How well do first-principles methods describe CaCu5-type SrPt5?

Lattice constant a. Measurements give 5.397 Å (diffraction). Calculations give 5.48 Å with GGA-PBE, 5.445 Å with r²SCAN and 5.407 Å with GGA-PBEsol.